Simulation summary

ordered Sn0.75Si0.25O2 (No. 12) by GGA-PBEsol → electron effective mass 0.22 m_e
intermetallic AlCu (No. 194) by MACE-MPA-0 (machine-learned potential) (remark: without LO-TO splitting) → highest zone-center phonon 267 cm-1
Li8SnO6 (lithium tin oxide) (No. 148) by PBE+U → volume 9 Å³/atom [measured: volume = 8.77 Å³/atom (diffraction)]
Pb2FeNbO6 (lead iron niobium oxide) (No. 25), in the unit cell of Ba2FeNbO6 by r2SCAN meta-GGA → density of states within about 0.2 eV of the Fermi level 0.083 states/eV per atom, spin polarisation near the Fermi level -47.47 %, largest spin moment on one atom 4.063 μB [measured: unstrained PbFe0.5Nb0.5O3 (alloy, rhombohedral perovskite, R3): ordered moment = 2.55 μB (polycrystal, for Fe, 4.2 K, neutron diffraction)]
NbS2 (niobium sulfide), free-standing 2D crystal, -1.5% in-plane uniaxial strain perpendicular to the shortest lattice vector by DFT-LDA → work function 6.4 eV
CuAl5Se8 (copper aluminum selenide) (No. 216) by GGA-PBEsol → volume 21 Å³/atom
Co3Ni5Si8 (cobalt nickel silicide) (No. 6), ε_[001] = -2%, uniaxial by SevenNet-l3i5 (machine-learned potential) → energy relative to the unstrained cell 0.992 meV/atom, uniaxial stress, positive in tension -1.204 GPa
GaAl2PAs2 (No. 44) by GGA-PBE (remark: without LO-TO splitting) → highest zone-center phonon 414 cm-1
ilmenite-type ZnGeO3 (No. 148) by GGA-PBE → volume 10 Å³/atom
Cd4HgTe5 (R3m) by GGA-PBEsol → elastic constant C33 69.09 GPa, elastic constant C44 12.53 GPa, Poisson's ratio (Hill average) 0.347, longitudinal speed of sound in a polycrystal 3.173 km/s, transverse speed of sound in a polycrystal 1.537 km/s, elastic Debye temperature 157.2 K
ordered W0.5Mo0.5N (No. 164), (0001) biaxial strain, ε = +1.6% by GGA-PBE → lattice constant a 2.905 Å, lattice constant c 5.689 Å, density 12.30 g/cm³, mean distance to the nearest neighbour 2.195 Å, shortest distance from Mo to its first shell of neighbours 2.207 Å, longest distance from Mo to its first shell of neighbours 2.207 Å
fluorite-type PbF2 by MS2 → calculated smallest direct gap 4.513 eV [measured: band gap = 5.84 eV (298 K, reflectance)]
intermetallic AuCuSn2 (No. 58), uniaxial strain ∥ [010]: +2%, transverse dimensions constant by RPBE → density of states within about 0.2 eV of the Fermi level 0.329 states/eV per atom
CuVS2 (P-3m1) by HSE06 hybrid DFT (remark: not the ground state) → largest spin moment on one atom 1.761 μB
rutile GeO2, P = 4 GPa by WC → calculated band gap 1.1 eV [measured: GeO2 (rutile, P42/mnm) at ambient pressure: band gap = 4.68 eV (10 K, optical absorption)]
intermetallic RhCuAl4 (No. 97) by PET-OMat-S (machine-learned potential) (remark: without LO-TO splitting) → highest zone-center phonon 339 cm-1